Simulation summary

ordered Ga0.75Al0.25P in P3m1, No. 156 | HSE06 | theoretical widest gap near the Fermi level 2.207 eV | theoretical gap between filled and empty levels 2.207 eV
InGaO3 in R32, No. 155 | PBE | theoretical widest gap near the Fermi level 1.383 eV | theoretical gap between filled and empty levels 1.383 eV; vs expt.: InGaO3 (β-Ga2O3 type, C2/m): band gap = 3.3 eV (approximate)
2H-SnS2 in P-3m1, Se substituting for S, 1 in 18 | LDA | theoretical widest gap near the Fermi level 0.944 eV | theoretical gap between filled and empty levels 0.944 eV; vs expt.: undoped SnS2 (hexagonal, P-3m1): band gap = 2.3 eV
ordered Mg0.4Zn0.6O in R-3m, No. 166, Cu substituting for Zn (site 1 of 2), 16.7% Cu doping | r2SCAN | theoretical widest gap near the Fermi level 1.099 eV | theoretical gap between filled and empty levels 1.099 eV; vs expt.: Mg0.4Zn0.6O (alloy, wurtzite, P63mc): optical gap = 4.35 eV (film, 298 K, direct-gap plot, excitonic edge, barrier layer, optical transmittance)
Cs2S3 in Cc, P substituting for S (4-fold site), 1 in 18 | HSE06@PBE | theoretical widest gap near the Fermi level 1.527 eV | theoretical gap between filled and empty levels 1.527 eV | net spin moment of the cell 1 μB | largest spin moment on one atom 0.197 μB
H2Mg2SiO5 in Cm | HSE06 | theoretical widest gap near the Fermi level 6.190 eV | theoretical gap between filled and empty levels 6.190 eV
stishovite (SiO2) in P42/mnm, under -3.6% of biaxial strain in the (001) plane | LDA | theoretical widest gap near the Fermi level 5.409 eV | theoretical gap between filled and empty levels 5.409 eV; vs expt.: unstrained SiO2 (P42/mnm): optical gap = 8.75 eV (single crystal, 290 K, optical absorption threshold)
GaAlN2 in P3m1, O substituting for N (next to 4 Al), 25% O | PBEsol (remark: doubtful: the moment doesn't fit the electron count, so bands are partly filled on this k-mesh) | theoretical widest gap near the Fermi level 1.005 eV | theoretical gap between filled and empty levels 0.000 eV
GaAlAsP in I212121, Ge substituting for As, 1 in 8 | HSE06 | theoretical widest gap near the Fermi level 1.464 eV | theoretical gap between filled and empty levels 0.000 eV | largest spin moment on one atom 0.169 μB
WZ aluminium arsenide, Te substituting for As, 1/24 substitution | PBEsol | theoretical widest gap near the Fermi level 1.551 eV | theoretical gap between filled and empty levels 0.000 eV; vs expt.: undoped AlAs (sphalerite, F-43m): band gap = 2.23 eV (298 K)
carobbiite (potassium fluoride), neutral F monovacancy, calculated in a cell of 32 atoms | rVV10 | theoretical widest gap near the Fermi level 4.940 eV | theoretical gap between filled and empty levels 0.065 eV; vs expt.: undoped KF (rocksalt, Fm-3m): band gap = 10.7 eV
ZnInAlO4 in Imma, No. 74 | PBEsol+U | theoretical widest gap near the Fermi level 2.209 eV | theoretical gap between filled and empty levels 2.209 eV
ordered CuCl0.5Br0.5 in P42cm, No. 101, Ag substituting for Cu, 1/16 substitution | LDA | theoretical widest gap near the Fermi level 1.811 eV | theoretical gap between filled and empty levels 1.811 eV
fluorite-type strontium dichloride in Fm-3m, No. 225, Ba substituting for Sr, 1/8 substitution | r2SCAN | theoretical widest gap near the Fermi level 5.875 eV | theoretical gap between filled and empty levels 5.875 eV; vs expt.: undoped SrCl2 (Fm-3m): band gap = 7.5 eV
Ge3Si3N8 in P-6, C substituting for N (next to 1 Ge and 2 Si), 1 in 24 | WC | theoretical widest gap near the Fermi level 1.936 eV | theoretical gap between filled and empty levels 0.649 eV
ordered Al1.5Ga0.5O3 in R3, No. 146 | revPBE | theoretical widest gap near the Fermi level 4.568 eV | theoretical gap between filled and empty levels 4.568 eV; vs expt.: Al1.5Ga0.5O3 (alloy, R-3c): band gap = 7.88 eV (film, XPS energy-loss onset)